Computed values

* Mg2V2O7 (space group P-1), -0.8% uniaxial strain along [100]: PBEsol volume 12.1 Å³ per atom [experimental value: unstrained Mg2V2O7 (P-1): volume 12.13 Å³/atom (diffraction)]
* HfRuI6 (space group P-31m), -1.5% biaxial strain in the (0001) plane: HSE06+D3 (remark: without LO-TO splitting) top optical phonon 209 cm⁻¹
* Ca2LaNbO6 (space group I4/m): r²SCAN+D3(BJ)-ATM mean electronic relative permittivity 4.379, long-wavelength refractive index (mean over directions) 2.093, birefringence (extraordinary less ordinary index) 0.035
* Ga3Al2N4Sb (space group R3m): r²SCAN lowest optical phonon at the zone centre (negative if imaginary) 38.01 cm⁻¹
* CdZn4STe4 (space group Imm2): r²SCAN+rVV10 theoretical band gap 1.54 eV
* copper metasilicate (space group Pmma), (001)-plane biaxial strain: -0.5%: LDA (remark: not the ground state) theoretical band gap 0.00 eV [experimental value: unstrained CuSiO3 (dehydrated dioptase, R-3): band gap 3.52 eV (powder, 300 K, UV-VIS reflectance)]
* C2 Ge2 Mo3 Ti1 (space group P3m1): PET-OMat-S (machine-learned potential) volume 13.3 Å³ per atom
* ZrTiAu (space group Imma), on the lattice of ZrTiIr: r²SCAN mean distance to the nearest neighbour 2.731 Å, mean distance from the Au site to its 12 nearest neighbours 2.881 Å
* Co6 Ga1 Ge4 Zn1 (space group P6/mmm): r²SCAN (remark: doubtful) energy of formation -0.08 eV per atom
* Na2SrO2 (space group P-3m1): HSE06 theoretical band gap 4.23 eV
* Al1 Ga2 In1 Sb4 (space group P-42m), (001)-plane biaxial strain: -1%: r²SCAN lowest optical phonon at the zone centre (negative if imaginary) 47.83 cm⁻¹
* BaInZn2Ge (space group Imm2): r²SCAN theoretical band gap 0.00 eV
* tellurium dioxide (space group C2), pressurized to 1.5 GPa: PBEsol change in volume -4.118 %
* omega-phase zirconium: PBEsol+SOC density of states within about 0.2 eV of the Fermi level 1.029 states/eV per atom, mean Fermi velocity 3.176 10⁵ m/s
* Br1 Cs1 H1 I1 (space group Pm): PBEsol energy of formation -1.06 eV per atom
* AgAsO3 (space group C2/m): SevenNet-0 (machine-learned potential) volume 12.8 Å³ per atom [experimental value: AgAsO3 (Pca21): volume 13.57 Å³/atom (diffraction)]
* Au1 Zn4 Zr1 (space group P6/mmm), (11-20)-plane biaxial strain: -0.8%: mBEEF density of states within about 0.2 eV of the Fermi level 0.377 states/eV per atom
* Cl6 K1 V1 (space group F-43m): EV93 (remark: doubtful) mean electron mass 2.50 electron masses
* Cu8 Ga1 (space group I4/mmm): SevenNet-l3i5 (machine-learned potential) lowest optical phonon at the zone centre (negative if imaginary) 124.5 cm⁻¹
* Al1 C1 Mo2 (space group R-3m), lattice parameters set to Ti2AlC values: r²SCAN lowest optical phonon at the zone centre (negative if imaginary) 134.2 cm⁻¹
* Zn3TeS2 (space group I212121): r²SCAN static permittivity 16.7
* Cu1 Ge1 Sr1 (space group I4_1md): HSEsol theoretical band gap 0.00 eV
* CsClF6 (space group R-3m): WC theoretical band gap 3.30 eV
* B2 TiCo (space group Pm-3m), +2% biaxial strain in the (110) plane: PET-OMat-S (machine-learned potential) (remark: without LO-TO splitting) top optical phonon 219 cm⁻¹
* MoPAs (space group Cmc21), -0.75% biaxial strain in the (001) plane: HSE06 theoretical band gap 0.00 eV
* B2 Cd1 O6 Si1 (space group R-3): LDA (remark: doubtful: it includes the strain energy of another functional's geometry) energy of formation -2.61 eV per atom
* As2 Co1 La1 Pt1 (space group I-4m2): optB88-vdW density of states within about 0.4 eV of the Fermi level 0.674 states/eV per atom, spin polarisation near the Fermi level -16.59 %, largest spin moment on one atom 1.088 μB
* C1 Cs4 N4 Si1 (space group C2/m): r²SCAN (remark: without LO-TO splitting) top optical phonon 1951 cm⁻¹
* Si1 Ti3 Zn2 (space group P4/mmm): r²SCAN volume 14.8 Å³ per atom
* gallium(II) sulfide (space group P6_3/mmc), NiAs-type starting geometry: TASK density of states within about 0.2 eV of the Fermi level 0.251 states/eV per atom, mean Fermi velocity 9.225 10⁵ m/s
* tetragonal perovskite SRO (space group I4/mcm), [001] axis strained uniaxially by -1%: HSE06 theoretical band gap 0.00 eV [experimental value: unstrained SrRuO3 (Pnma): band gap 0 eV (a metal, no gap)]
* B2 Ru2 Y1 (space group I4/mmm): PBEsol lowest optical phonon at the zone centre (negative if imaginary) 110.0 cm⁻¹